With GFN1-xTB (tight binding), we obtain for Ga$_{4}$PAs$_{2}$Sb (Amm2) a compression modulus of 59 GPa.
With DFT-LDA, we obtain for H$_{2}$P$_{2}$ZrO$_{6}$ (P$\bar{3}$m1) a wavenumber of the lowest-lying optical phonon at the Brillouin zone centre (negative if imaginary) of -45.35 1/cm.
With r2SCAN meta-GGA, we obtain for AuSc$_{2}$Ag (Fm$\bar{3}$m) a ρ$_{calc}$ of 8.382 g/cc, an average nearest-neighbor distance ⟨d$_{NN}$⟩ of 2.939 angstrom, a lattice parameter a of 6.788 angstrom and an average Ag-site bond length (8 nearest neighbors) of 2.939 angstrom.
Calculations on AlCuBe$_{2}$Te$_{4}$ (I$\bar{4}$2m) with vdW-DF2 yield a wavenumber of the lowest-lying optical phonon at the Brillouin zone centre (negative if imaginary) of 71.83 1/cm.
Calculations on ordered Hf$_{0.5}$Zr$_{0.5}$O$_{2}$ (Pc) with HSE06 hybrid DFT yield an E$_{form}$ of -3.62 eV atom⁻¹.
Calculations on In$_{3}$TiN$_{4}$ (Pm) with HSE06 hybrid DFT yield an average volume per atom of 14.9 A^3/atom.
Calculations on Al$_{4}$MgAgLa (P4/mmm) with SOGGA yield a wavenumber of the lowest-lying optical phonon at the Brillouin zone centre (negative if imaginary) of 91.54 1/cm.
With OFR2, we obtain for CrSi$_{2}$ (P4/mmm) (remark: not the ground state) an E$_{form}$ of -0.12 eV atom⁻¹. When CrSi2 (P6222) is measured, the formation enthalpy is -23.1 kcal/mol (298 K).
With PET-OMat-S (machine-learned potential), we obtain for SrGa3Al4 (P4/mmm) an isotropic shear modulus μ (Hill approximation) of 27.71 GPa, a VRH-averaged elastic modulus E of 71.42 GPa, a single-crystal elastic constant C11 of 81.83 GPa, a single-crystal elastic constant C12 of 40.46 GPa, a single-crystal elastic constant C13 of 42.59 GPa and a single-crystal elastic constant C33 of 93.37 GPa.
Calculations on PbSrAs (Cmcm) with GGA-PBEsol yield a ρ$_{calc}$ of 7.271 g/cc, an average nearest-neighbor distance ⟨d$_{NN}$⟩ of 3.010 angstrom, a lattice parameter a of 4.728 angstrom, a lattice parameter b of 18.13 angstrom, a cell length c of 3.941 angstrom and an average Pb-site bond length (8 nearest neighbors) of 3.386 angstrom.
Calculations on HfZnN$_{2}$ (I$\bar{4}$2d) ((001) biaxial strain, ε = +2.4%) with GW (G0W0@HSE06) yield a calculated E$_{g}$^dir of 4.021 eV.
Calculations on ordered Ge$_{0.2}$Si$_{0.8}$ (R$\bar{3}$m) with GGA-PBEsol yield a wavenumber of the lowest-lying optical phonon at the Brillouin zone centre (negative if imaginary) of 61.36 1/cm, an average lattice thermal conductivity at 300 K of 57.91 W/(m K), an in-plane (⊥ c) lattice thermal conductivity at 300 K of 67.11 W/(m K), a c-axis lattice thermal conductivity at 300 K of 39.50 W/(m K) and a lattice thermal conductivity (κ$_{xx}$ + κ$_{yy}$ + κ$_{zz}$)/3 at 300 K with one isotope per element of 64.67 W/(m K). Measurements on Ge0.2Si0.8 (alloy, Fd-3m) find a thermal conductivity of 9 W/(m K) (298 K, bulk alloy, approximate).
Calculations on MnCaCs$_{2}$Br$_{6}$ (P$\bar{3}$m1) with r2SCAN meta-GGA yield a magnetization M of 0.50 μ_B/atom.
Calculations on TeO$_{2}$ (Fdd2) (ε_[010] = +2%, uniaxial) with SOGGA (remark: doubtful: it relaxed to a cell whose proportions differ from the given one's by over 8%) yield a total energy per atom referenced to zero strain of 1.920 meV/atom and a uniaxial stress (+ tensile, − compressive) of 2.096 GPa.
Calculations on ordered TaGe$_{0.25}$Sn$_{0.75}$ (Cmmm) with HSE06 hybrid DFT yield an average volume per atom of 19.0 A^3/atom.
With AM05, we obtain for Al$_{3}$Ba$_{2}$Si (P$\bar{6}$m2) (remark: doubtful: it includes the strain energy of another functional's geometry) an E$_{form}$ of -0.22 eV atom⁻¹.
With PET-OMat-S (machine-learned potential), we obtain for Zn$_{4}$ScMg (Pmmm) a wavenumber of the lowest-lying optical phonon at the Brillouin zone centre (negative if imaginary) of 78.18 1/cm.
With GGA-PBEsol, we obtain for NbGaO$_{4}$ (C2/m) ((001) biaxial strain, ε = -1.5%) (remark: without LO-TO splitting) a highest Γ-point phonon frequency of 907 1/cm.
Calculations on MgAg2SnSe4 (P-42m) (+3% uniaxial strain along [001]) with r2SCAN meta-GGA yield a wavenumber of the lowest-lying optical phonon at the Brillouin zone centre (negative if imaginary) of 17.93 1/cm.
With SevenNet-0 (machine-learned potential), we obtain for CrB (Pnma) (remark: without LO-TO splitting) a highest Γ-point phonon frequency of 602 1/cm.
Calculations on monoclinic SrTiP₂O₈ (C2/m) with mBEEF yield an average volume per atom of 13.2 A^3/atom. As measured, SrTiP2O8 (C2/c) has a volume of 12.90 Å³/atom (293 K, diffraction).
Calculations on ZrZnO$_{3}$ (Pnma) with DFT-LDA yield an electron effective mass m* of 0.42 mₑ.
With GGA-PBEsol, we obtain for ScRbO$_{2}$ (I$\bar{4}$2d) an electron effective mass m* of 0.45 mₑ.
Calculations on Ni$_{4}$HgCa (F$\bar{4}$3m) with HSE06 hybrid DFT (remark: doubtful: the cells may be in different spin or electronic states, so their differences needn't come from the stated change) yield an E$_{form}$ of -0.10 eV atom⁻¹.